formula, symmetry, case, theory, remark, result, lab value
TaNO, I41md, -, optB88-vdW, -, volume 13.3 Å³ per atom, TaNO (P21/c): volume = 10.66 Å³/atom (diffraction)
VMnCd, I4mm, -, r2SCAN, -, volume 14.5 Å³ per atom, -
Zr₄O, Pm-3m, -, HSE06, without LO-TO splitting, highest zone-center phonon frequency 444 cm⁻¹, -
Ga₂AlP₃, C222₁, -, r2SCAN, -, formation energy -0.60 eV per atom, -
SrCo2Ge2, I4/mmm, -, LDA, -, calculated band gap 0.00 eV, -
In₂AlGaB₂N₆, P1, -, PET-OMat-S (machine-learned potential), -, formation energy -0.54 eV per atom, -
LaScAl₂, Fm-3m, -, PBEsol, -, formation energy -0.36 eV per atom, -
zinc blende BN, -, under uniaxial strain of +1.2% in the [001] direction, PET-MAD-S 1.6 (machine-learned potential), -, volume 5.9 Å³ per atom, unstrained BN (F-43m): volume = 5.91 Å³/atom (diffraction)